Calculated properties

Be$_2$Ru [P6$_3$/mmc] was studied in PW91 (remark: doubtful: it includes the strain energy of another functional's geometry), where its E$_{form}$ equals -0.31 eV/atom.
SnHfSiO$_6$ [P2] was studied in DFT (PBE), where its E$_{form}$ equals -2.46 eV/atom.
GaAlSb$_2$ [P$\bar{4}$m2] was studied in DFT (r2SCAN) (remark: doubtful: it includes the strain energy of another functional's geometry), where its E$_{form}$ equals -0.25 eV/atom.
Within BLYP, Cd2Sn2S3Te [Pmmm] (remark: doubtful: it includes the strain energy of another functional's geometry) is found to have an E$_{form}$ of -0.44 eV/atom.
HfSiGe2 [P3m1] was studied in DFT (PBEsol), where its E$_{form}$ equals 0.28 eV/atom.
Within DFT-LDA, HfRu$_2$IrO$_8$ [C2/m] is found to have an E$_{form}$ of -1.97 eV/atom.
Within DFT (PBEsol), YHf$_2$TaO$_8$ [I$\bar{4}$] is found to have an E$_{form}$ of -3.46 eV/atom.
Within DFT (PBEsol), Hf$_2$ZrO$_6$ [Immm] is found to have an E$_{form}$ of -3.59 eV/atom.
AuPb$_2$Si$_2$ [Aea2] was studied in RPBE (remark: doubtful: it includes the strain energy of another functional's geometry), where its E$_{form}$ equals 0.15 eV/atom.
Ga$_6$NSb$_5$ [Cm] was studied in PET-OMAD-S (machine-learned potential), where its E$_{form}$ equals -0.01 eV/atom.
InGaAlN$_3$ [Cm] was studied in PET-OMat-S+D3(BJ) (machine-learned potential), where its E$_{form}$ equals -0.65 eV/atom.
Within SevenNet-0 (machine-learned potential), InGa$_3$Al$_2$N$_6$ [P3m1] is found to have an E$_{form}$ of -0.68 eV/atom.
Within DFT (PBE), LuScSi$_2$O$_7$ [C2] is found to have an E$_{form}$ of -3.14 eV/atom.
Sr$_2$PdWO$_6$ [Fm$\bar{3}$m] was studied in DFT (PBEsol), where its E$_{form}$ equals -2.19 eV/atom.
Pt$_2$Hg$_3$Sn [R3m] was studied in PET-MAD-S 1.6 (machine-learned potential), where its E$_{form}$ equals -0.14 eV/atom.
Within PET-OMat-S (machine-learned potential), LiAuB2C2 [P-3m1] (remark: doubtful: it includes the strain energy of another functional's geometry) is found to have an E$_{form}$ of 0.00 eV/atom.
Within SevenNet-l3i5+D3(BJ) (machine-learned potential), HfSi5C6 [P3m1] is found to have an E$_{form}$ of -0.20 eV/atom.
Within DFT (PBE), Sn$_2$BiNbO$_6$ [P4/mmm] is found to have an E$_{form}$ of -1.31 eV/atom.
TaSbO5 [I4mm] was studied in DFT (PBE), where its E$_{form}$ equals -1.74 eV/atom.
TaNb$_2$VO$_{10}$ [Pm] was studied in DFT (PBEsol), where its E$_{form}$ equals -2.68 eV/atom.
Within DFT (r2SCAN), PbAl2ZrO6 [R32] is found to have an E$_{form}$ of -2.85 eV/atom.
Within DFT (r2SCAN), CoNiSi$_4$ [Imma] is found to have an E$_{form}$ of -0.43 eV/atom.
Within DFT (PBEsol), Ag$_3$Sb [Pm$\bar{3}$m] is found to have an E$_{form}$ of 0.01 eV/atom. Measurements on Ag3Sb (Pmm2) find a formation enthalpy of -0.5199 kJ/mol (powder, EMF).
VSnAs$_2$Cl$_2$ [P2/m] was studied in DFT-LDA (remark: doubtful: it includes the strain energy of another functional's geometry), where its E$_{form}$ equals -0.51 eV/atom.